At the r2SCAN+SOC level, a neutral aluminum antisite on the silicon site in Al4PtSi (R-3m, no. 166) (pure-element reservoirs, 24-atom supercell) shows an E_form of 0.34 eV.
Experimentally, MnLiO2 (Pmmn) has an ordered moment of 3.69 μB (for Mn, at 11 K, by neutron diffraction, on a powder). According to r2SCAN+rVV10, MnLiO2 (Fddd, no. 70) has a largest single-site spin moment (m_max) of 3.364 μ_B.
According to r2SCAN+D3(BJ), a (100) slab of NbLi3O4 (I4/mmm, no. 139) (4.1 Å thick) has a surface formation energy of 0.73 J m⁻².
At the r²SCAN level, a neutral missing zinc atom (site 2 of 3) in InZn3Au4 (P4/mmm, no. 123) (pure-element reservoirs, 32-atom supercell) shows an E_form of 0.38 eV.
At the r2SCAN+D3(BJ) level, ordered HgSe0.2Te0.8 (I-4, no. 82) shows a heat of formation of -0.18 eV atom⁻¹.
According to r2SCAN+rVV10, substitutional niobium on the titanium site in Mo2VTiO6 (R3, no. 146) (1 out of 4) (remark: doubtful: the cells may differ in a second way, such as a distortion that only some of them made, so their differences needn't come from the stated change) has a substitutional energy of 1.13 eV.
At the rVV10 level, substitutional tellurium on the selenium site in MoTaS3Se (R3m, no. 160) (1 out of 4) shows a substitutional energy of 0.68 eV.
At the HSE level, a neutral Al vacancy (site 3 of 3) in FeIr4Al3 (P4/mmm) (32-atom cell, from the pure elements) (remark: doubtful: it includes the strain energy of another functional's geometry) shows an E_form of 2.56 eV.
At the DD-r2SCANH level, substitutional tellurium on the selenium site in ordered Mg0.75Zn0.25Se (P-43m, no. 215) (doped with 6.25% tellurium) shows a calculated max. energy gap near E_F of 3.814 eV and a calculated occupied-unoccupied gap of 3.814 eV.
According to PBEsol+D3(BJ), LiCNS (Pnma, no. 62) has a calculated max. energy gap near E_F of 3.513 eV and a calculated occupied-unoccupied gap of 3.513 eV.
At the HSE level, a (11-20) film of CuKCl2 (≈10-Å-thick layer with the outermost K substituted by Na, indices in the ordered crystal's lattice basis) shows an electron affinity χ of 2.09 eV.
At the r²SCAN level, substitutional silicon on the arsenic site in Pd2La2PAsO2 (P4mm, no. 99) (1 out of 4) shows a unit-cell edge length a of 4.176 Å, a c-axis length of 8.401 Å, an average bond length at the dopant site (4 nearest neighbors) of 2.366 Å and a change in average atomic volume of -0.128 %.
At the GGA-PBEsol level, a (110) slab of SnNaF2Cl (P2_1/m, no. 11) (10.0 Å thick) shows an electron affinity χ of 2.28 eV.
According to PET-OMat-S (machine-learned potential), In5Pt (I4/mcm, no. 140) has a frequency of the lowest Γ-point optical mode (negative values denote imaginary frequencies) of 45.57 cm⁻¹.
According to HSE, substitutional chlorine on the selenium site (site 1 of 2) in Sc5SbSe4 (C2/m, no. 12) (1 out of 12) has a substitutional energy of 1.14 eV.
According to SOGGA, CuNi8 (I4/mmm, no. 139) has a magnetization M of 0.52 μ_B/atom.
According to r2SCAN+rVV10, ScGeTe4 (Cmc21) has a unit-cell edge length a of 3.951 Å, a unit-cell parameter b of 16.07 Å, a c-axis length of 11.26 Å, a density ρ of 5.833 g/cm3, an average nearest-neighbor distance ⟨d_NN⟩ of 2.738 Å and a mean spacing of neighbouring layers of 8.037 Å.
According to r²SCAN, Al3Ni2Ru3Ti2 (P4mm, no. 99) has an average DOS within approximately ±0.2 eV of the Fermi level of 0.309 states/eV per atom.
According to LDA, the (11-20) surface of PtAuAg2 (P-6m2) (4.2 Å film) (remark: doubtful) has an average DOS within approximately ±0.2 eV of the Fermi level of 0.607 states/eV per atom.
At the vdW-DF3-opt1 level, ZnY2Si (C2/m, no. 12) shows an average DOS within approximately ±0.4 eV of the Fermi level of 0.516 states/eV per atom.
At the TM level, substitutional lead on the bismuth site (site 3 of 4) in Bi4ScSbTe9 (Cm, no. 8) (1 out of 12) (remark: doubtful: it includes the strain energy of another functional's geometry) shows a substitutional energy of 0.26 eV.
At the GGA-PBEsol level, the (100) surface of AgAl (P4/nmm) (8.6 Å film) shows an average DOS within approximately ±0.2 eV of the Fermi level of 0.397 states/eV per atom.
At the GGA-PBEsol level, a (001) slab of BiLuO4 (P2_1/c, no. 14) (7.6 Å thick) shows a surface formation energy of 1.16 J m⁻².
At the r²SCAN level, TiIn2F6 (C2/m, no. 12) (remark: doubtful: it relaxed to a cell whose proportions differ from the given one's by over 8%) shows an average electron effective mass of 2.04 m_e.